Simulation summary

tetragonal Sc2InN3 (I4/mmm), +1.5% (001) biaxial strain
functional: DFT-LDA
remark: doubtful
me*: 0.31 m_e

3C-SiC (F-43m), -0.8% uniaxial strain along [110]
functional: GFN1-xTB (tight binding)
remark: doubtful
me*: 0.43 m_e
experiment: unstrained SiC (3C, F-43m): electron mass = 0.32 m_e (conductivity)

hexagonal zinc(II) sulfide, -1% (0001) biaxial strain
functional: DFT (PBEsol)
me*: 0.18 m_e
experiment: unstrained ZnS (P63mc): electron mass = 0.28 m_e (experimental value quoted from Madelung's 1992 compilation)

trigonal calcium magnesium nitride (P-3m1)
functional: DFT (PBEsol)
me*: 0.22 m_e

trigonal lithium zirconium nitride (P-3m1)
functional: DFT (PBE)
me*: 0.72 m_e

rhombohedral magnesium germanium nitride (R-3m)
functional: DFT (PBEsol)
me*: 0.40 m_e

monoclinic LaNbS4 (C2/c)
functional: DFT (PBEsol)
me*: 0.38 m_e

trigonal TiSiC2 (P3m1), ε_[11-20] = +1.5%, uniaxial
functional: r2SCAN meta-GGA
remark: doubtful: the k-points may have missed a band edge, or a crossing of bands
me*: 0.30 m_e